DFT-PBEsol run on rhombohedral ordered CGe0.4Si0.6 (space group R3m) finished: theoretical energy band gap = 0.00 eV
PBEsol+DMFT run on tetragonal Rb2VF4 (space group I4/mmm), under biaxial strain of +1% in the (001) plane finished: theoretical energy band gap = 4.30 eV
PBE0 run on orthorhombic magnesium orthovanadate (space group Cmce), +3.6% uniaxial strain parallel to [001] finished: theoretical energy band gap = 5.73 eV; vs experimental value: unstrained Mg3V2O8 (Cmce): optical gap 3.85 eV (fundamental absorption boundary, optical absorption)
evGW0@r2SCAN run on PdPbF6 (space group R-3) finished: theoretical energy band gap = 5.04 eV
DFT-PBEsol run on Mg3Cd (space group Pm-3m) finished: theoretical energy band gap = 0.00 eV
LAK run on orthorhombic PbSi5 (space group Imm2) finished: theoretical energy band gap = 0.37 eV
evGW0@r2SCAN run on ZrSn2S3Se3 (space group P3m1), +1.5% uniaxial strain along [11-20] finished: theoretical energy band gap = 1.41 eV
revPBE0 run on orthorhombic silicon(IV) selenide (space group Ibam), at 4 GPa finished: theoretical energy band gap = 2.98 eV; vs experimental value: SiSe2 (phase not stated) at ambient pressure: band gap 2.4 eV
DFT-HSE06 run on tetragonal Ni2In2SnSb (space group P-4m2), using the Au2In2SnSb cell parameters finished: theoretical energy band gap = 0.00 eV
HSE12 run on BeCd3TeS3 (space group R3m), on the lattice of BeHg3TeS3 finished: theoretical energy band gap = 2.30 eV
DFT-HSE06 run on tetragonal TaCoGe (space group P4/nmm), +1.5% uniaxial strain parallel to [001] finished: theoretical energy band gap = 0.00 eV
HISS run on tetragonal MnRe3Ga4Si4 (space group I4mm) finished: theoretical energy band gap = 1.10 eV
DFT-HSE06 run on BaLuO6Br (space group P312), at 3 GPa finished: theoretical energy band gap = 2.99 eV
optB88-vdW run on cubic V3Mo5 (space group Im-3m) finished: theoretical energy band gap = 0.00 eV
DFT-r2SCAN run on rhombohedral MgRhF6 (space group R-3) finished: theoretical energy band gap = 0.33 eV
DFT-r2SCAN run on tetragonal ordered Hg0.5Zn0.5Te (space group I-42d) finished: theoretical energy band gap = 0.55 eV
DFT-HSE06 run on K2NiF4-type calcium orthosilicate, applied [001]–[100] shear of +4.5% finished: theoretical energy band gap = 6.12 eV
DFT-HSE06 run on orthorhombic Ti2LiAl3 (space group Cmmm) finished: theoretical energy band gap = 0.00 eV
DFT-r2SCAN run on monoclinic MgZn2CdTe2Se2 (space group Pm) finished: theoretical energy band gap = 1.10 eV
N12-SX run on orthorhombic GaAl3P3Sb (space group Amm2) finished: theoretical energy band gap = 1.12 eV
DFT-HSE06 run on tetragonal LiTaN2 (space group I-42d), using the LiVN2 cell parameters finished: theoretical energy band gap = 3.05 eV
DFT-HSE06 run on tetragonal Nb2Ni4Al3Ge3 (space group I4/mmm) finished: theoretical energy band gap = 0.00 eV
r2SCAN+D3(BJ)-ATM run on tetragonal trilithium niobate (space group I4/mmm), +1.5% (110) biaxial strain, out-of-plane dimension fixed finished: theoretical energy band gap = 1.65 eV
r2SCANh run on GeSSe (space group P-3m1) finished: theoretical energy band gap = 0.76 eV
mBEEF run on monoclinic Ag2Fe2SeTe3 (space group C2) (remark: not the ground state) finished: theoretical energy band gap = 0.00 eV
HSE12s run on Zr2CuSn (space group P4/mmm), on the lattice of Ti2CuSn finished: theoretical energy band gap = 0.00 eV
DFT-HSE06 run on Heusler TiRu2Si finished: theoretical energy band gap = 0.76 eV; vs experimental value: band gap 0.24 eV (polycrystal)
HISS run on Mg3ZnS3Te (space group R3m) finished: theoretical energy band gap = 3.16 eV
PBEsol+DMFT run on tetragonal CoNi3 (space group P4/mmm) finished: theoretical energy band gap = 0.00 eV
DFT (LDA) run on trigonal SrMg2P2 (space group P-3m1) finished: theoretical energy band gap = 1.34 eV
vdW-DF-cx run on orthorhombic In4AlP3Sb2 (space group Imm2) (remark: doubtful: the gap is so narrow that the bands may be crossed or inverted) finished: theoretical energy band gap = 0.09 eV
WC run on tetragonal CdPdAu6 (space group I4/mmm) finished: theoretical energy band gap = 0.00 eV